Computed values

## Mo8WTa2 (C2/m, no. 12)
DFT-r2SCAN results
calculated band gap Eg: 0.0 eV

## Au5Ag2 (C2/c), (110) surface, 9.3 Å film
SG4 results
calculated band gap Eg: 0.0 eV

## AlSr2GeAs (P2_1/m, no. 11), (100)-oriented surface, d_slab = 14.6 Å
optB86b-vdW results
remark: doubtful: the gap is so narrow that the bands may be crossed or inverted
calculated band gap Eg: 0.1 eV

## Zn2RuSc2 (I4/mmm, no. 139), (101)-oriented surface, d_slab = 9.4 Å
DFT-HSE06 results
calculated band gap Eg: 0.0 eV

## Al3ZnCo2 (P4/mmm, no. 123), (110)-oriented surface, d_slab = 4.0 Å
DFT-HSE06 results
calculated band gap Eg: 0.0 eV

## quartz-type germania
DD-RSH-CAM results
calculated band gap Eg: 7.9 eV
experiment: band gap 6.6 eV (hexagonal, quartz type)

## IrRuRh3Pt2 (Cm)
BEEF-vdW results
calculated band gap Eg: 0.0 eV

## RuTa4 (I4/m, no. 87), (100)-oriented surface, d_slab = 7.2 Å
DFT-HSE06 results
calculated band gap Eg: 0.0 eV

## Co2BaB2 (I4/mmm, no. 139), (101)-oriented surface, d_slab = 13.7 Å
HSE12 results
calculated band gap Eg: 0.0 eV

## Co2CaSiP (I4mm, no. 107), (100)-oriented surface, d_slab = 7.6 Å
DFT-PBEsol results
calculated band gap Eg: 0.0 eV

## Sn2In3Au3 (Pmm2, no. 25)
DFT-HSE06 results
calculated band gap Eg: 0.0 eV

## Mo2S2SeTe (C2/m), sheet, 3 layers
HSE06+D3 results
calculated band gap Eg: 1.4 eV

## Ba8AuIn2 (C2/m), (001) surface, 15.1 Å film
DFT-HSE06 results
calculated band gap Eg: 0.0 eV

## SnTiSSe3 (Pm, no. 6)
rev-vdW-DF2 results
calculated band gap Eg: 0.0 eV

## CuPt2Co (P4/mmm, no. 123)
HLE17 results
calculated band gap Eg: 0.0 eV

## In3Au2 (P6_3/mmc, no. 194), (0001)-oriented surface, d_slab = 19.9 Å
DFT-r2SCAN results
calculated band gap Eg: 0.0 eV

## Sc5AgSeS7 (R3m)
SCAN0 results
calculated band gap Eg: 3.4 eV

## GaCoY (P-62m, no. 189)
DFT-HSE06 results
calculated band gap Eg: 0.0 eV

## KBrF6 (potassium hexafluorobromate) (R-3m, no. 166), (11-20)-oriented surface, d_slab = 3.8 Å
DFT-PBEsol results
calculated band gap Eg: 3.9 eV

## CaSr5O6 (C2/m, no. 12)
DFT-HSE06 results
calculated band gap Eg: 4.8 eV

## InCaBr3 (Cmcm, no. 63), (010)-oriented surface, d_slab = 13.8 Å
DFT-HSE06 results
calculated band gap Eg: 3.7 eV

## Sr2NH (strontium nitride hydride) (R-3m, no. 166), (10-10)-oriented surface, d_slab = 5.4 Å
DFT-PBEsol results
remark: doubtful: the gap is so narrow that the bands may be crossed or inverted
calculated band gap Eg: 0.1 eV

## Sr3Au2Sn (P4/mmm), (110) surface, 10.7 Å film
HSE12 results
calculated band gap Eg: 0.0 eV

## Au3Pd2La2 (C2/m, no. 12)
HSEsol results
calculated band gap Eg: 0.0 eV

## InTa3 (P4/mmm, no. 123)
r2SCAN+D3(BJ) results
calculated band gap Eg: 0.0 eV

## TiSi2-type Al2Ru, (100)-oriented surface, d_slab = 10.6 Å
DFT-HSE06 results
calculated band gap Eg: 0.0 eV
experiment: bulk Al2Ru (Fddd): band gap 0.3 eV (polycrystal, 95% dense, Arrhenius fit of resistivity above 500 K)

## Bi6AgPt (R-3, no. 148), (11-20)-oriented surface, d_slab = 7.0 Å
DFT-HSE06 results
calculated band gap Eg: 0.0 eV

## Sc3Rh2In3 (P-62m), (10-10) surface, 12.8 Å film
DFT (LDA) results
calculated band gap Eg: 0.0 eV

## ScSbSe3 (R3m, no. 160), two-dimensional crystal, 1-layer
rVV10 results
calculated band gap Eg: 1.2 eV

## Fe5Si (P-3m1, no. 164), (11-20)-oriented surface, d_slab = 3.9 Å
DFT-HSE06 results
calculated band gap Eg: 0.0 eV

## InTlIr4U4 (P4/m, no. 83)
HISS results
calculated band gap Eg: 0.0 eV

## SnSc3O (P4/mbm, no. 127), (100)-oriented surface, d_slab = 6.2 Å
optB86b-vdW results
calculated band gap Eg: 0.0 eV